Simulation summary

NiSTl (C2/m) was studied in PET-OMat-S (machine-learned potential), where its lowest optical phonon at the zone centre (negative if imaginary) equals 37.60 cm⁻¹.
F$_3$La (P6$_3$/mmc) was studied in SevenNet-0 (machine-learned potential), where its volume equals 14.0 Å³ per atom. When it is measured, the volume is 13.70 Å³/atom (diffraction).
Within r2SCAN50, Li2MnGeSe4 (I-42m) (spins parallel) is found to have a calculated band gap of 4.71 eV.
AlBiO$_6$Pb$_2$ (Fm$\bar{3}$m) was studied in SCAN0, where its calculated band gap equals 2.56 eV.
Within GGA-PBEsol, GeN$_8$Si$_2$Sn$_3$ (Cm) (at 2.5 GPa) is found to have a volume of 10.9 Å³ per atom.
Within GGA-PBEsol, Cd2Ti2SnO8 (C2/m) is found to have a mean electron mass of 0.44 electron masses.
MnNi$_6$Ta (P4/mmm) was studied in rVV10 (remark: without LO-TO splitting), where its top optical phonon equals 262 cm⁻¹.
CoFe$_2$Pt (P$\bar{6}$m2) was studied in GGA-PBEsol, where its density of states within about 0.2 eV of the Fermi level equals 1.085 states/eV per atom, its mean Fermi velocity equals 2.540 10⁵ m/s, its spin polarisation near the Fermi level equals -63.88 % and its largest spin moment on one atom equals 2.682 μB.
Within BEEF-vdW, BaMgO$_2$ (P4/nmm) is found to have a volume of 15.6 Å³ per atom.
Within PET-OMat-S (machine-learned potential), Ti3WAlCo (Amm2) is found to have a volume of 15.2 Å³ per atom.
Within HSE, Al$_3$Ga$_3$In$_2$Sb$_8$ (P3m1) is found to have a volume of 30.5 Å³ per atom.
FeInNbRu (F$\bar{4}$3m) (+1.5% biaxial strain in the (001) plane) was studied in HSE, where its volume equals 15.3 Å³ per atom.
Within rev-vdW-DF2, Al$_2$GaInS$_2$Se$_2$ (Cm) (Cm order with 67% unlike pairs) (remark: doubtful: it relaxed to a cell whose proportions differ from the given one's by over 8%) is found to have a volume of 24.0 Å³ per atom.
Na5AgAs2S8 (Pm) was studied in r²SCAN (remark: doubtful), where its hole mass (harmonic mean over directions) equals 3.017 m_e.
KTe$_2$Ti (R3m) was studied in TPSS, where its density of states within about 0.2 eV of the Fermi level equals 0.613 states/eV per atom, its mean Fermi velocity equals 1.056 10⁵ m/s, its spin polarisation near the Fermi level equals 98.70 % and its largest spin moment on one atom equals 0.880 μB.
CLi$_2$N$_2$ (I4/mmm) (-0.5% biaxial strain in the (001) plane) was studied in GGA-PBEsol, where its volume equals 11.6 Å³ per atom. When unstrained CLi2N2 (I4/mmm) is measured, the volume is 11.78 Å³/atom (diffraction).
Within r2SCAN0, Al2Se3S2 (Cm) (+2% uniaxial strain along [010], other dimensions held) is found to have a calculated band gap of 3.65 eV.
CuLaO$_3$ (Pm$\bar{3}$m) was studied in GGA-PBEsol, where its energy of formation equals -2.11 eV per atom.
Al$_3$Cr (I4/mmm) (+2% uniaxial strain along [001]) was studied in HSE (remark: not the ground state), where its calculated band gap equals 0.00 eV.
Within HSE, Al$_3$As$_2$InSb$_2$ (R3m) is found to have a calculated smallest direct gap of 0.337 eV.
Pb$_4$Ti$_7$ (R$\bar{3}$m) was studied in MACE-MPA-0 (machine-learned potential), where its lowest optical phonon at the zone centre (negative if imaginary) equals -68.64 cm⁻¹.
AlCsSe$_2$ (C2/c) (on the lattice of CsGaSe2) was studied in r²SCAN (remark: doubtful: two programs disagree under PBEsol), where its mean electron mass equals 0.29 electron masses.
Within r²SCAN, Al7Sb5As2 (R3m) (+2% biaxial strain in the (0001) plane, other dimensions held) is found to have a mean distance to the nearest neighbour of 2.617 Å, a shortest distance from Sb to its first shell of neighbours of 2.678 Å and a longest distance from Sb to its first shell of neighbours of 2.691 Å.
Within AM05, MgZnPt6 (Fm-3m) (-0.8% biaxial strain in the (111) plane) is found to have a density of states within about 0.2 eV of the Fermi level of 0.884 states/eV per atom.